DFT results

GeSi4C4Sn in P3m1, -2% biaxial strain in the (10-10) plane / MACE-MPA-0 (machine-learned potential) / ΔE vs. the undeformed cell 8.006 meV/atom / average in-plane normal stress (+ tensile, − compressive) -4.936 GPa
NiAgCu in #107, at 3 GPa / rSCAN / electronic density of states near the Fermi level (within about 0.2 eV) 0.599 states/eV per atom / average vF 4.592 10⁵ m/s
RuCoIrTiSi₈ in #25, in the RuCoIrNiSi₈ lattice / DFT-PBEsol / electronic density of states near the Fermi level (within about 0.4 eV) 0.399 states/eV per atom
AlBN₂ in #160, -1% (0001) biaxial strain / DFT (r2SCAN) / lattice strain Δd/d0 of the (0001) planes 0.288 %
orthorhombic CoTe₂ / rev-vdW-DF2 / mean atomic volume 21.7 Å³/atom [observed: volume = 21.60 Å³/atom (diffraction)]
GaBAsP in R3m, +0.75% uniaxial strain along [1-100] / r2SCAN+rVV10 (remark: without LO-TO splitting) / highest-frequency Γ mode without LO–TO splitting 718 cm^-1
CoNi2Cu2 in R3m, at 10 GPa / DFT-PBEsol / ΔV/V0 -4.309 %
Ag₃Pt in #221, +0.75% (001) biaxial strain / DFT (r2SCAN) / crystal density 12.88 g/cm3 / mean nearest-neighbor separation 2.861 Å / shortest Ag nearest-neighbour distance 2.861 Å / longest Ag bond length in the first coordination shell 2.889 Å / lattice strain Δd/d0 of the (001) planes -1.208 %
TaNb₂AsO₁₀ in #6, at 16 GPa / DFT (r2SCAN) / calculated lowest direct bandgap 1.596 eV
GaAlP2 in P3m1, at 2 GPa / DFT-PBE / hole conductivity effective mass (directional harmonic mean) 0.326 mₑ
ordered CdS₀.₇₅Se₀.₂₅ in #166 / DFT-PBEsol / E_form -0.53 eV atom⁻¹
VTa₂NbC₄ in #25, uniaxial strain ε = -0.75% along [100] / PET-OMAD-S (machine-learned potential) / mean atomic volume 10.5 Å³/atom
SrFe2HfO6 in R32, on the lattice of SrAl2HfO6 / DFT-PBEsol / net magnetization 0.57 μB/atom
ordered Ge₀.₅Si₀.₅O₂ in #9, in the SnSiO₄ lattice / B3LYP / calculated bandgap 6.40 eV
Si3C in R3m, -1% uniaxial strain along [0001] / PET-OMAD-S (machine-learned potential) / mean atomic volume 14.5 Å³/atom
HfSiO₄ in #113 / DFT (r2SCAN) / E_form -3.24 eV atom⁻¹ [observed: HfSiO4 (hafnon (zircon structure), I41/amd): formation enthalpy = -2050.6 kJ/mol, or -3.5422 eV/atom (298 K, drop solution calorimetry)]
famatinite Cu₃SbS₄, +1.5% (100) biaxial strain / DFT-PBEsol / mean atomic volume 19.3 Å³/atom [observed: unstrained Cu3SbS4 (I-42m): volume = 19.49 Å³/atom (diffraction)]
K2Ni2Ta4O13 in C2/m / DFT (r2SCAN) / net magnetization 0.19 μB/atom
MgSiAs₂ in #166, +2% (0001) biaxial strain / rSCAN / electronic density of states near the Fermi level (within about 0.2 eV) 0.437 states/eV per atom / average vF 5.744 10⁵ m/s / ΔE vs. the undeformed cell 8.025 meV/atom / average in-plane normal stress (+ tensile, − compressive) 3.170 GPa
Si3P4 in I-43d / DFT-PBEsol (remark: doubtful) / electronic density of states near the Fermi level (within about 0.4 eV) 0.282 states/eV per atom
YScN₂ in #227 / DFT-PBEsol / crystal density 5.281 g/cm3 / mean nearest-neighbor separation 2.313 Å / lattice constant a 9.338 Å
TiCo in #221, -3% (001) biaxial strain / DFT (LDA) (remark: not the ground state) / electronic density of states near the Fermi level (within about 0.2 eV) 1.281 states/eV per atom / average vF 3.071 10⁵ m/s / highest spin moment of any atom 0.000 μB / average in-plane normal stress (+ tensile, − compressive) -3.373 GPa
GaLuO₃ in #161 / AM05 / electron effective mass 0.36 mₑ
MnFePtPd9 in P3m1 / MACE-MPA-0 (machine-learned potential) / E_form -0.13 eV atom⁻¹